Computed values

According to r2SCAN, hexagonal Sc₂Co₃Ir₃B₄ (#191) (under +2.25% shear between [11̄00] and [0001]) has a net magnetic moment μ of 0.15 μB per atom.
At the MS2 level, Mg6Co2Ag (P-3m1) shows a DOS near EF (about ±0.2 eV) of 0.383 states/eV per atom, a spin polarization near EF of -22.07 % and a maximum local spin moment of 1.721 Bohr magnetons.
At the rev-vdW-DF2 level, trigonal ordered TaReSe₂.₅Te₁.₅ (#156) shows a formation energy per atom of -0.30 eV/atom.
According to MACE-MPA-0 (machine-learned potential), YCdAsO (P4/nmm) has a minimum optical phonon frequency ω_min at the Γ point (imaginary modes negative) of 23.30 cm^-1.
At the PBEsol level, ZrCoAs (P4/nmm) shows a formation energy per atom of -0.28 eV/atom.
According to PET-OMat-S (machine-learned potential), LaMnPtGe2 (I-4m2) (-2% biaxial strain in the (001) plane) has a volume of 19.0 Å³/atom.
According to r2SCAN, V2ZrPd4Ge2Si2 (Immm) has a DOS near EF (about ±0.4 eV) of 0.575 states/eV per atom, a spin polarization near EF of 25.55 % and a maximum local spin moment of 2.053 Bohr magnetons.
According to r2SCAN, tetragonal AuInSn₄ (#119) (using the AuAgSn₄ cell parameters) has an average nearest-neighbor distance of 2.876 angstrom and an avg. NN distance at the In site (6 neighbors) of 2.921 angstrom.
According to rSCAN, rhombohedral Lu₆MoO₁₂ (#148) (remark: doubtful) has a hole eff. mass (directional harmonic avg.) of 2.103 m₀.
When HgI (I4/mmm) is measured, the band gap is 2.37 eV (at 300 K, by optical absorption, on a single crystal). According to HSE06+D3(BJ), hexagonal HgI (#186) (external pressure of 0.5 GPa) has a calculated bandgap of 0.00 eV.
Experimentally, FeSi2 (Cmce) at ambient pressure has a volume of 12.54 Å³/atom (diffraction). According to r2SCAN, β-FeSi₂ (external pressure of 6 GPa) has a volume of 11.9 Å³/atom.
According to OFR2, orthorhombic Tl₃GaAlSb₅ (#44) (-1.6% biaxial strain parallel to (010)) has a DOS near EF (about ±0.2 eV) of 0.052 states/eV per atom.
According to r2SCAN, Mg7Sn (P-6m2) has a volume of 22.4 Å³/atom.
As measured, Al (Fm-3m) has a volume of 16.60 Å³/atom (diffraction). At the BEEF-vdW level, rhombohedral Al (#166) shows a volume of 16.4 Å³/atom.
In experiments on unstrained Ag3P11 (monoclinic, Cm), the density is 3.88 g/cm³ (X-ray density, X-ray diffraction). According to r2SCAN, Ag3P11 (Cm) (+1% biaxial strain in the (100) plane) has a cell parameter a of 13.02 angstrom, a b-axis length of 7.650 angstrom, a unit-cell parameter c of 6.691 angstrom, a density of 3.799 g/cc, an average nearest-neighbor distance of 2.259 angstrom and a shortest P nearest-neighbour distance of 2.183 angstrom.
At the PBEsol level, cubic PtIn₄ (#229) shows a minimum optical phonon frequency ω_min at the Γ point (imaginary modes negative) of -36.93 cm^-1.
At the HSE06+D3(BJ) level, monoclinic Sb₂AsO₂ (#12) shows a calculated bandgap of 0.78 eV.
In the lab, unstrained Cu6Fe2SnS8 (mawsonite, P-4m2) shows a density of 4.65 g/cm³ (X-ray density, X-ray diffraction). In the lab, unstrained Cu6Fe2SnS8 (mawsonite, tetragonal, P-4m2) shows a = 10.745 Å (larger tetragonal cell, c = 1071.1 pm). At the r2SCAN level, tetragonal Cu₆Fe₂SnS₈ (#115) (+3% biaxial strain parallel to (001)) (remark: not the ground state) shows a cell parameter a of 7.820 angstrom, a unit-cell parameter c of 5.116 angstrom, a density of 4.608 g/cc, an average nearest-neighbor distance of 2.316 angstrom, a shortest Fe nearest-neighbour distance of 2.319 angstrom and a longest Fe bond length in the first coordination shell of 2.328 angstrom.
At the r2SCAN level, Sc2FeGaC (P4/mmm) shows a DOS near EF (about ±0.2 eV) of 0.590 states/eV per atom.
At the PET-OMat-S (machine-learned potential) level, tetragonal MnPd₈ (#139) ((110) plane strained biaxially by -1.5%, remaining dimensions unchanged) shows an E_strained − E_unstrained of 5.903 meV atom⁻¹ and an average in-plane stress (σxx + σyy)/2 (tensile > 0) of -4.085 GPa.
At the PET-OMat-S (machine-learned potential) level, orthorhombic ordered InAs₀.₃₇₅Sb₀.₆₂₅ (#21) (uniaxially strained by -0.8% along [100]) shows a volume of 26.2 Å³/atom.
According to LDA, cubic VFe₃ (#221) has an elastic stiffness c12 of 252.1 GPa, an elastic stiffness c44 of 201.6 GPa, a maximum local spin moment of 0.871 Bohr magnetons, a Poisson's ratio (Voigt–Reuss–Hill average) of 0.304, a speed of sound (longitudinal, polycrystalline) of 7.438 km s⁻¹ and a polycrystalline shear wave velocity of 3.945 km s⁻¹.
According to LDA, tetragonal BeMnTe₂ (#122) has a calculated bandgap of 1.14 eV.
At the r2SCAN level, monoclinic CoPS (#14) shows a calculated lowest direct band-gap energy E_dir of 0.983 eV.
At the HSE06 level, monoclinic Sr₂NiPdS₄ (#12) shows a calculated lowest direct band-gap energy E_dir of 1.731 eV.
At the rev-vdW-DF2 level, C2F6Se (P21/m) (at 1.5 GPa) (remark: doubtful: two programs disagree under rev-vdW-DF2) shows a volume of 13.0 Å³/atom.
Experiment gives Mg2SiO4 (Imma) at ambient pressure a volume of 9.63 Å³/atom (diffraction). At the CHGNet 0.3.0+D3(BJ) (machine-learned potential) level, wadsleyite (Mg₂SiO₄) (external pressure of 10 GPa) shows a volume of 9.1 Å³/atom.
At the BLYP level, AuIn (P21/m) shows a DOS near EF (about ±0.2 eV) of 0.284 states/eV per atom and a mean carrier speed at the Fermi energy of 11.01 10⁵ m/s.
At the GW (G0W0@PBE) level, tetragonal ordered AlP₀.₅As₀.₅ (#115) shows a calculated lowest direct band-gap energy E_dir of 2.101 eV.
According to HSE06+D3(BJ), monoclinic ordered Bi₂S₀.₅Se₀.₅Te₂ (#8) has a calculated bandgap of 1.12 eV.
At the WC level, LiFeBr2I2 (C2) shows a maximum local spin moment of 3.529 Bohr magnetons.
According to CAM-B3LYP, Li2PbMnCl6 (P-1) (spins parallel) has a net magnetic moment μ of 0.50 μB per atom.